We ran PET-OMat-S (machine-learned potential) on trigonal Hf1 La1 O6 Ta1 (#149) and found that its bulk modulus K is 135 GPa.
We ran AM05 on SrCaCu2O4 (P4/mmm) (-1% biaxial strain in the (110) plane) and found that its average DOS within approximately ±0.2 eV of the Fermi level is 0.184 states/eV per atom, its energy relative to the unstrained structure is 2.018 meV atom⁻¹ and its average in-plane stress (σ_xx + σ_yy)/2 (tensile > 0) is -2.630 GPa.
We ran PBE on IrIn6Si2O8 (Fm-3m) (-3.6% biaxial strain in the (001) plane) and found that its V/N is 15 Å³/atom.
We ran PBE on tetragonal Au1 Mg2 Ni1 (#123) (-0.5% biaxial strain in the (110) plane) and found that its perpendicular strain ε_⊥ along the (110) normal is 0.841 %.
When a two-dimensional crystal of S2 Se2 Si1 Sn1 (+1.5% biaxial strain in its plane) is calculated with HSE06@PBE, the computed energy band gap is 1.0 eV.
We ran PBE on orthorhombic Au1 Cu2 Sn1 (#59) and found that its formation energy per atom is 0.0 eV per atom.
We ran PET-OMat-S+D3(BJ) (machine-learned potential) on monoclinic N3 Nb2 Ta1 (#8) and found that its V/N is 11 Å³/atom.
We ran PBEsol on Hf2SSe2Te (P3m1) (-2.4% biaxial strain in the (0001) plane) and found that its computed energy band gap is 0.0 eV.
When V6PbO15 (Cm) is calculated with PBE+U, the net spin moment is 0.1 Bohr magnetons per atom.
We ran PBEsol on tetragonal Al2 As1 Sb1 (#115) (-3% uniaxial strain along [100]) and found that its V/N is 26 Å³/atom.
We ran r2SCAN on triclinic Al1 Ga2 O6 Sc1 (#1) (+1.5% biaxial strain in the (100) plane, other dimensions held) and found that its electron effective mass is 0.36 mₑ.
In experiments on unstrained BiTaO4 (Pnna), the volume is 13.72 Å³/atom (diffraction). When orthorhombic BiTaO4 (bismuth orthotantalate) (#36) (+1.5% uniaxial strain along [100]) is calculated with PBE, the V/N is 15 Å³/atom.
In experiments on Ca2CoSi2O7 (P-421m), the volume is 12.89 Å³/atom (297 K, diffraction). We ran PBE on Co-åkermanite (Ca2CoSi2O7) (spins alternating (100) planes) and found that its V/N is 13 Å³/atom.
We ran PET-MAD-S 1.6 (machine-learned potential) on triclinic Al1 Cu1 F12 Pt2 (#2) and found that its V/N is 12 Å³/atom.
We ran PET-OMat-S+D3(BJ) (machine-learned potential) on trigonal S10 Sn4 Zr1 (#164) and found that its wavenumber of the lowest-lying optical phonon at the Brillouin zone centre (negative if imaginary) is 17.01 cm-1.
When orthorhombic Al3 La2 O9 Sc1 (#65) is calculated with PBE, the formation energy per atom is -3.1 eV per atom.
When FeGa4 (Im-3m) is calculated with PBEsol (remark: doubtful), the average DOS within approximately ±0.4 eV of the Fermi level is 0.744 states/eV per atom and the highest phonon frequency at q = 0 for the cell used in the calculation is 341.3 cm-1.
When hexagonal YB2 (yttrium diboride) (#191) (on the lattice of ScB2) is calculated with PBEsol, the bulk modulus K is 296 GPa.
We ran SevenNet-l3i5 (machine-learned potential) on tetragonal ZrSe2 (zirconium(IV) selenide) (#137) and found that its V/N is 24 Å³/atom.
When cubic As1 Na3 Se3 (#198) (+2.4% biaxial strain in the (001) plane) is calculated with HSE03, the computed energy band gap is 2.7 eV.
When monoclinic Ge2 Ni1 Si2 Zr1 (#5) is calculated with PBE, the average DOS within approximately ±0.2 eV of the Fermi level is 0.505 states/eV per atom.
When rhombohedral C8 Ge1 Si7 (#160) (+1.6% biaxial strain in the (0001) plane) is calculated with r2SCAN, the electron effective mass is 0.44 mₑ.
We ran PBEsol on TaNbO5 (Cmcm) and found that its formation energy per atom is -2.7 eV per atom.
We ran PBE+D3(BJ) on trigonal In1 O3 Sc1 (#156) (remark: doubtful) and found that its total (electronic + ionic) dielectric constant is 21.